Simulation summary

1. monoclinic nickel trialuminide (space group P21/m): MEAM (force field) (remark: doubtful: it relaxed to a cell whose proportions differ from the given one's by over 8%) mean atomic volume 14.9 Å³/atom
2. aluminium arsenide: PBE+D3(BJ) mean atomic volume 22.8 Å³/atom [experimental value: volume = 22.67 Å³/atom (diffraction)]
3. orthorhombic In4N3Sb (space group Pmm2): DFT (LDA) mean atomic volume 18.7 Å³/atom
4. orthorhombic stannous sulfide (space group Pnma): rev-vdW-DF2 mean atomic volume 24.6 Å³/atom [experimental value: volume = 24.31 Å³/atom (diffraction)]
5. cubic TiNb3C4 (space group Pm-3m): MACE-MPA-0 (machine-learned potential) mean atomic volume 11.1 Å³/atom
6. RuCoAl2 (space group P21): PET-OMat-S (machine-learned potential) mean atomic volume 13.2 Å³/atom
7. rhombohedral LaAlO3 (space group R-3c): DFT-PBEsol mean atomic volume 10.8 Å³/atom [experimental value: volume = 10.85 Å³/atom (diffraction)]
8. rock-salt germanium(II) sulfide (space group Fm-3m): MS2 mean atomic volume 19.6 Å³/atom [experimental value: GeS (Pnma): volume = 20.54 Å³/atom (diffraction)]
9. monoclinic AgCuSnSe3 (space group Cm): PET-MAD-S 1.6 (machine-learned potential) mean atomic volume 25.5 Å³/atom
10. Ca2TiSnO6 (space group P4/mmm): MACE-MPA-0+D3(BJ) (machine-learned potential) mean atomic volume 12.4 Å³/atom
11. monoclinic In2GaSe3 (space group Cm): PBE+D3(BJ) mean atomic volume 27.5 Å³/atom
12. wurtzite zinc telluride: DFT-PBEsol mean atomic volume 27.9 Å³/atom [experimental value: volume = 27.59 Å³/atom (diffraction)]
13. hexagonal HfWN2 (space group P-6m2): DFT-r2SCAN mean atomic volume 11.0 Å³/atom
14. cubic Mg3Ru2 (space group P4132): PET-OMAD-S (machine-learned potential) mean atomic volume 16.3 Å³/atom [experimental value: volume = 16.63 Å³/atom (diffraction)]
15. Sr7CaIn2Bi2 (space group Fmm2): PET-OMat-S (machine-learned potential) mean atomic volume 40.4 Å³/atom
16. Pb4Te3Se (space group Pm-3m): DFT-PBE mean atomic volume 34.2 Å³/atom
17. trigonal CSi3 (space group P3m1): DFT-PBE mean atomic volume 14.9 Å³/atom
18. monoclinic SnPb3Si4C5Ge3 (space group Pm): MACE-MPA-0 (machine-learned potential) mean atomic volume 18.0 Å³/atom
19. orthorhombic Ag2CS3 (space group Cmc21): DFT-PBE mean atomic volume 20.4 Å³/atom
20. triclinic AlB5N5As (space group P1): r2SCAN+D3(BJ)-ATM mean atomic volume 12.5 Å³/atom
21. Hf4Ti2SiGeO16 (space group Pmmm): DFT-PBE mean atomic volume 11.3 Å³/atom
22. trigonal CoPdNi (space group P3m1): EAM (force field) mean atomic volume 12.6 Å³/atom
23. Fe2P-type Pt2Ge: PET-OMAD-S (machine-learned potential) mean atomic volume 15.2 Å³/atom
24. monoclinic aluminum monophosphide (space group C2/m): DFT (LDA) mean atomic volume 20.5 Å³/atom